First-principles data

| Compound | Symmetry | Case | Method | Remark | Result | measured |
|---|---|---|---|---|---|---|
| TbBi | Pm-3m | - | r2SCAN, with independent particles | - | thin-film extinction coefficient (k) at λ = 193 nm 1.80; thin-film refractive index (n) at λ = 193 nm 1.04 | - |
| ceria (CeO2) | Fm-3m | temperature: 300, mass of: O, mass: 4.0 | Boltzmann equation in r2SCAN+U, with O's mass set to 4 | - | orientation-averaged phonon thermal conductivity at 300 K from the Boltzmann transport equation using r²SCAN+U and a modified mass for one element 25.63 W/m·K; largest eigenvalue of the κl tensor at 300 K (Peierls–Boltzmann equation, r2SCAN+U, mass of one species rescaled) 25.63 W/m·K; κ_lat along the lowest-conductivity axis (T = 300 K, BTE, r²SCAN+U, mass of one atomic species changed) 25.63 W/m·K; max/min anisotropy of κ_lat at 300 K from the r2SCAN+U phonon BTE with mass substitution on one element 1.00; directionally averaged lattice thermal conductivity of the isotopically pure crystal at 300 K from the Boltzmann transport equation using r²SCAN+U, with an altered atomic mass for one element 25.75 W/m·K; mean relative phonon linewidth at 300 K (BTE, r2SCAN+U, one element's mass changed) 1.61 % | - |
| CuZn2GaS4 | I-42m | - | an optimally tuned hybrid (PBE-based, with a spin-orbit correction) | - | calculated Eg^dir − Eg (optimally tuned hybrid) 0.00 eV | - |
| ordered GaTe0.5S0.5 | P3m1 | - | r2SCAN with independent particles and HSE06's gap, at long wavelengths | - | IPA birefringence Δn(0) in the static limit 0.027; independent-particle refractive index in the long-wavelength limit 2.67 | - |
| Hf2ZrN4 | Pnma | - | DD-r2SCANH with spin-orbit coupling | - | calculated E_gap 2.09 eV | - |
| La5AsS4 | I4/mmm | - | phonons alone in r2SCAN, at 300 K | - | r2SCAN electron mean free path at 300 K, including any spin-orbit correction 7.5 nm; resistivity due to electron-phonon scattering at 300 K 22.27 micro-ohm cm | - |
| ordered Cd0.2Zn0.8Se | I-4 | - | HSE06 hybrid DFT | - | calculated min. direct gap 2.18 eV | Cd0.2Zn0.8Se (alloy, zincblende, F-43m): band gap 2.37 eV (film, 300 K, spectroscopic ellipsometry) |
| LuMoO4 | P-1 | (-111) surface | r2SCAN meta-GGA | - | surface energy σ 0.73 J/m2 | - |
| Sr2Bi2O2S3 | C2/m | - | r2SCAN meta-GGA | - | net magnetic moment μ 0.00 μB per atom | - |
| CuGaSeS | I212121 | - | HSE06 hybrid DFT | - | calculated min. direct gap 1.75 eV; volumetric mass density 4.95 g/cm3; ΔE vs. competing phases 9 meV per atom | CuGaSeS (I-42d): band gap 2.08 eV (experimental value quoted from Samanta) |
| Li3V2(HPO4)2(PO4)2 | P1 | double counting: fixed, bands: r2scan, kelvin: 600, wavelength: 633 | r2SCAN+DMFT at 600 K with no U on the anions and a fixed double counting | - | 633 nm optical reflectivity within DMFT 11 %; absorption coefficient at a wavelength of 633 nm from dynamical mean-field theory 0.4 per μm; threshold energy hν for an absorption coefficient of 5 per μm (insulator, DMFT) 2.6 eV; α_sol (200 nm insulator film, DMFT) 25 % | - |
| Ti3Al | P63/mmc | - | r2SCAN meta-GGA | - | ratio of the second-largest to the largest principal plasma energy 0.54; fraction of incident solar radiation absorbed by a flat surface 41 %; T_vis (daylight, 200 nm thick film) 0.00 %; quasi-static Q_LSPR (−ε1/ε2) at 555 nm 0.06; reflectance (555 nm) 56 %; polarization contrast in reflectance at 555 nm 3 points | - |
| ScPtGe | Pnma | - | r2SCAN, with independent particles | - | thin-film extinction coefficient (k) at λ = 365 nm 2.20; thin-film refractive index (n) at λ = 365 nm 2.89 | - |
| cubic potassium hexafluoromanganate(IV) | - | - | r2SCAN meta-GGA | - | max. atomic moment 2.43 μ_B; saturation magnetic polarisation Js 0.00 T; E(lowest non-FM order) − E(FM) -1 meV per magnetic atom | - |
| MnAl3 | P63/mmc | - | r2SCAN+rVV10 | - | volume 15.3 Å^3/atom | - |
| MgCo2O4 | Fd-3m | - | r2SCAN meta-GGA | - | bulk modulus K 215 GPa | - |
| La6Rh3Pd | P21/m | (20-1) surface | r2SCAN meta-GGA | - | electron work function 2.91 eV | - |
| Cs3LuI6 | C2 | - | r2SCAN+rVV10 | - | ΔEf -1.64 eV atom⁻¹ | - |
| RbNa2ScCl6 | C2 | - | HSE06 hybrid DFT | - | calculated min. direct gap 5.85 eV; calculated band-gap energy (incl. SOC) 5.80 eV | - |
| PrGeH | Cmcm | - | Boltzmann equation in r2SCAN | without scattering by electrons; metallic, and in good metals electrons carry most of the heat; the lattice part leaves out scattering by electrons, so may be too high | max/min LTC anisotropy at 300 K (DFT-r2SCAN + BTE) 2.18; minimum over directions of the lattice thermal conductivity κl at 300 K from r2SCAN Boltzmann transport 7.64 W/m·K; r2SCAN direction-averaged lattice thermal conductivity κL at 300 K 12.32 W/m·K | - |
| Th2Cu7Ga3 | P2/m | - | r2SCAN meta-GGA | - | volume 16.0 Å^3/atom | - |
| LuCu2O4 | I41/a | gap: own, wavelength: 248, period: 100, width: 30, height: 150 | Meep, on r2SCAN with the gap of VASP's r2SCAN | - | 248 nm extinction ratio as a wire-grid polarizer 9.5 dB; wire-grid polarizer transmittance at 248 nm 58 % | - |
| Sc11Rh4In9 | Cmmm | (120) surface | r2SCAN+rVV10 | - | surface energy σ 1.55 J/m2 | - |
| AlPO4 | I-4 | (210) surface | r2SCAN meta-GGA | - | surface energy σ 1.30 J/m2 | - |
| Gd3Ni6Si2 | Im-3m | - | r2SCAN meta-GGA | - | max. atomic moment 7.07 μ_B; saturation magnetic polarisation Js 0.00 T; Fermi-level spin polarization magnitude 0.00 %; E(lowest non-FM order) − E(FM) -13 meV per magnetic atom | - |
| Hf4CoPt | I422 | - | Meep, on r2SCAN | - | 365 nm extinction ratio as a wire-grid polarizer 25.5 dB; wire-grid polarizer transmittance at 365 nm 66 % | - |
| Rb2Mo3O10 | C2/c | - | r2SCANh, of the electrons alone, at long wavelengths | - | optical anisotropy Δn 0.076; refr. index 1.721 | - |
| PaPt2Al | Fm-3m | - | r2SCAN meta-GGA | - | net magnetic moment μ 0.00 μB per atom | - |
| In3SbTe2 (IST) | Immm | - | r2SCAN+rVV10 | - | ratio of the second-largest to the largest principal plasma energy 0.93; fraction of incident solar radiation absorbed by a flat surface 41 %; T_vis (daylight, 200 nm thick film) 0.00 %; quasi-static Q_LSPR (−ε1/ε2) at 555 nm 0.00; reflectance (555 nm) 57 %; polarization contrast in reflectance at 555 nm 1 points | - |
| SnNbSe2 | P-6m2 | - | r2SCAN+rVV10 | - | net magnetic moment μ 0.00 μB per atom | - |
| MgCoNi | Amm2 | - | phonons alone in PBEsol, with the spins held in order, at 300 K | - | phonon-limited electron MFP at 300 K 17.7 nm; resistivity due to electron-phonon scattering at 300 K 13.11 micro-ohm cm | - |
| LiGaCl4 (lithium tetrachlorogallate) | P21/c | (110) face | r2SCAN meta-GGA | - | surface energy σ 0.08 J/m2 | - |